[r2SCAN meta-GGA] ThOF2 [C2/m]: V/N = 14 Å^3/atom
[r2SCAN meta-GGA] orthorhombic U4As3N4 [Amm2]: V/N = 18 Å^3/atom
[rev-vdW-DF2] LuOCl [Pmmn]: V/N = 21 Å^3/atom
[DFT (PBE)] tetragonal LuCo2Ge2 [I4/mmm]: V/N = 15 Å^3/atom
[r2SCAN meta-GGA] hexagonal LiCaIr [P6_3/mmc]: V/N = 19 Å^3/atom
[DFT (PBE)] cubic Cr6GeSe [Pm-3]: V/N = 12 Å^3/atom
[DFT (PBE)] hexagonal YPdSb [P6_3mc]: V/N = 24 Å^3/atom
[r2SCAN+rVV10] Mn2RhCl6 [Pnnm]: V/N = 21 Å^3/atom
[r2SCAN+rVV10] B1 lanthanum antimonide: V/N = 35 Å^3/atom [experiment: volume 33.93 Å³/atom (diffraction)]
[r2SCAN meta-GGA] scheelite-type RbOsO4: V/N = 19 Å^3/atom
[HSE06 hybrid DFT] monoclinic boron phosphate (BPO4) [Cc]: V/N = 11 Å^3/atom [experiment: BPO4 (P3121): volume 9.48 Å³/atom (diffraction)]
[DFT (PBE)] triclinic Sr2B6O11 [P1]: V/N = 12 Å^3/atom
[r2SCAN meta-GGA] monoclinic NbSeBr [C2/m]: V/N = 26 Å^3/atom
[r2SCAN+D4] SiHBr3 [P63]: V/N = 30 Å^3/atom
[r2SCAN meta-GGA] rhombohedral cesium hexafluoroarsenate (CsAsF6) [R-3m]: V/N = 18 Å^3/atom
[r2SCAN meta-GGA] TlFeSe2 [C2/m]: V/N = 27 Å^3/atom [experiment: volume 25.75 Å³/atom (diffraction)]